First-principles data

hexagonal TaGe2(0001) surface (P6222), film thickness 17.9 Å by GGA-PBEsol => theoretical bandgap energy 0.00 eV; vs measured: bulk TaGe2 (C40, P6222): band gap 0 eV (a metal, no gap)
orthorhombic SnGeSi4(010) surface (Imm2), H-terminated 8.0 Å slab by GLLB-SC => theoretical bandgap energy 1.43 eV
fergusonite NbLaO4 (C2/c) by GGA-PBEsol => theoretical bandgap energy 3.62 eV; vs measured: band gap 4.35 eV (monoclinic fergusonite, powder, UV-vis diffuse reflectance)
Si-XII(11-20) surface, H-terminated 11.8 Å slab by DFT-LDA => theoretical bandgap energy 0.59 eV; vs measured: bulk Si (cubic, Fd-3m): band gap 1.12 eV (298 K)
Bi2Sb2Se3Te3 (Cm) by HSE06 hybrid DFT => theoretical bandgap energy 0.40 eV
HfGa2-type Al2Ti(001) surface, film thickness 17.9 Å by GGA-PBE => theoretical bandgap energy 0.00 eV
rhombohedral PbSnSTe(11-20) surface (R3m), film thickness 8.8 Å by GGA-PBE => theoretical bandgap energy 0.97 eV
hexagonal SiGe (P-6m2) by GGA-PBE => theoretical bandgap energy 0.35 eV; vs measured: Si0.5Ge0.5 (alloy, amorphous): optical gap 1.45 eV (film, hydrogenated a-Si,Ge:H, about 50 at.% Ge, glow discharge, Tauc plot)
TaSe2 (P63/mmc), sheet, 1 layer by optB86b-vdW => theoretical bandgap energy 0.00 eV; vs measured: bulk TaSe2 (P63/mmc): band gap 0 eV (a metal, no gap)
monoclinic SnGe3S2Se2 (Pm) by HSE06@PBE => theoretical bandgap energy 1.50 eV
AsPTe3 (C2/m), sheet, 3 layers by PBE+D3(BJ) => theoretical bandgap energy 0.35 eV
BiSc2SbSe2Te4 (Pm) by HSE06 hybrid DFT => theoretical bandgap energy 0.90 eV
orthorhombic Cr3B4(100) surface (Immm), film thickness 5.8 Å by GGA-PBE (remark: doubtful) => theoretical bandgap energy 0.00 eV; vs measured: bulk Cr3B4 (Immm): band gap 0 eV (metallic, no gap)
L10 NiFe (P4/mmm), (101) surface, 8.1 Å film by GGA-PBEsol => theoretical bandgap energy 0.00 eV
monoclinic MoWS2Se2 (Cm), sheet, 2 monolayers by DFT-LDA => theoretical bandgap energy 1.16 eV; vs measured: MoWS2Se2 (alloy, P63/mmc): optical gap 1.74 eV (nanostructure, UV-Vis absorbance)
GeSiO3, sheet by GGA-PBE => theoretical bandgap energy 4.37 eV
trigonal Ag3Mg2Li (P-3m1) by r2SCAN meta-GGA => theoretical bandgap energy 0.00 eV
tetragonal Sn2Pd2TiZr (P-4m2) by r2SCANh => theoretical bandgap energy 0.95 eV
monoclinic Al3GaN4 (Cm) by GGA-PBE => theoretical bandgap energy 3.34 eV; vs measured: Al0.75Ga0.25N (alloy, wurtzite, P63mc): band gap 5.25 eV (film, 300 K, deep-UV photoluminescence)
rhombohedral Sn3Si5 (R3) by GGA-PBE => theoretical bandgap energy 0.00 eV
FeCl3, sheet by GGA-PBEsol (remark: not the ground state) => theoretical bandgap energy 0.29 eV
pseudobrookite Ti2MgO5(001) surface, film thickness 15.2 Å by GGA-PBE => theoretical bandgap energy 2.20 eV; vs measured: bulk Ti2MgO5 (Cmcm): band gap 3.6 eV (298 K)
rhombohedral BiAu5 (R32) by DFT-LDA => theoretical bandgap energy 0.00 eV
InAs, (110) film, ~9 Å thick, outermost As replaced by Sb by GGA-PBEsol => theoretical bandgap energy 0.63 eV